First-principles data

Q: What does DFT-r2SCAN give for MnAl2 in P4/mmm?
A: The ΔE_f is -0.15 eV atom⁻¹.

Task: estimate the r2SCAN+U+rVV10 result for In2Mn3Cl8 in No. 166.
Answer: ΔE_f -1.39 eV atom⁻¹

Task: estimate the DFT-r2SCAN result for Ga2Co3Y in No. 191.
Answer: ΔE_f -0.31 eV atom⁻¹

Q: What does r2SCAN+rVV10 give for Na2SeO4 (sodium selenate) in No. 70?
A: The ΔE_f is -1.53 eV atom⁻¹.
In the lab, it shows a formation enthalpy of -1066 kJ/mol (powder).

Q: What does DFT-r2SCAN give for Zr2Nb3Re in R-3m?
A: The ΔE_f is -0.16 eV atom⁻¹.

Q: What does HSEsol give for Ga16Te8Se31S in No. 8?
A: The ΔE_f is -0.51 eV atom⁻¹.

Task: estimate the DFT-PBEsol result for CuSb in No. 194.
Answer: ΔE_f 0.00 eV atom⁻¹

Task: estimate the DFT-r2SCAN result for LiIrCu in C2/m.
Answer: ΔE_f -0.14 eV atom⁻¹

Task: estimate the r2SCAN+rVV10 result for Sb2SiTe4 in No. 166.
Answer: ΔE_f -0.02 eV atom⁻¹

Q: What does r2SCAN+rVV10 give for Au2CdSiSe2S2 in No. 5?
A: The ΔE_f is -0.35 eV atom⁻¹.

Task: estimate the r2SCAN+rVV10 result for Hf5Ge3 in P63/mcm.
Answer: ΔE_f -0.77 eV atom⁻¹

Q: What does DFT-r2SCAN give for Ca2Ag12Ga5 in R-3m?
A: The ΔE_f is -0.14 eV atom⁻¹.

Q: What does r2SCAN+rVV10 give for ZnPbSb2 in I-42d?
A: The ΔE_f is 0.02 eV atom⁻¹.

Task: estimate the optB86b-vdW result for beta-gallium(II) selenide.
Answer: ΔE_f -0.56 eV atom⁻¹
In experiments on GaSe (phase not stated), the formation enthalpy is -0.7587 eV/atom (298 K).

Q: What does DFT-r2SCAN give for SnTi2O6 in No. 162?
A: The ΔE_f is -2.81 eV atom⁻¹.

Q: What does DFT-r2SCAN give for NbYN2 in No. 194?
A: The ΔE_f is -1.65 eV atom⁻¹.

Task: estimate the r2SCAN+rVV10 result for Hg24Zn7ReSe32 in I-42m.
Answer: ΔE_f -0.32 eV atom⁻¹

Q: What does DFT-r2SCAN give for Cd2Ba3As4 in No. 12?
A: The ΔE_f is -1.05 eV atom⁻¹.

Q: What does DFT-r2SCAN give for GaTa3N in No. 63?
A: The ΔE_f is -0.72 eV atom⁻¹.

Q: What does r2SCANh give for GaIn5Lu6O18 in No. 8?
A: The ΔE_f is -2.87 eV atom⁻¹.

Q: What does r2SCAN+rVV10 give for MgBa2Li3Sb4 in No. 115?
A: The ΔE_f is -0.98 eV atom⁻¹.

Q: What does r2SCAN+rVV10 give for NbEr8Eu7Te16 in No. 166?
A: The ΔE_f is -1.59 eV atom⁻¹.

Q: What does DFT-r2SCAN give for W2CuLuO8 in No. 13?
A: The ΔE_f is -2.45 eV atom⁻¹.

Q: What does r2SCAN+rVV10 give for skutterudite Ir2Sn3Se3 in No. 148?
A: The ΔE_f is -0.53 eV atom⁻¹.